First-principles data

SevenNet-l3i5 (machine-learned potential) gives InGa2Al2P5 (C222) a mean atomic volume of 21.9 Å³ per atom.
PET-OMat-S (machine-learned potential) predicts that SbP3N4 (Cm) has a lowest zone-center optical phonon frequency (negative if imaginary) of 42.94 cm⁻¹.
r²SCAN predicts that BaAs2O6 (C2/c) has a CBM effective mass of 0.50 m0.
As measured, Ca2SnO4 (orthorhombic Pb2PtO4-type, Pbam) has a = 5.75, b = 9.699, c = 3.266 Å (powder XRD, on the paper's own axes). HSE gives Ca<sub>2</sub>SnO<sub>4</sub> (Pbam, No. 55) (ε<sub>biax</sub> = +2% in the (100) plane) a lattice parameter a of 5.682 angstrom, a b-axis lattice constant of 9.952 angstrom, a length of lattice vector c of 3.331 angstrom, a crystallographic density D<sub>x</sub> of 4.634 g/cm³, a mean NN distance of 2.161 angstrom and a minimum first-shell distance around Sn of 2.034 angstrom.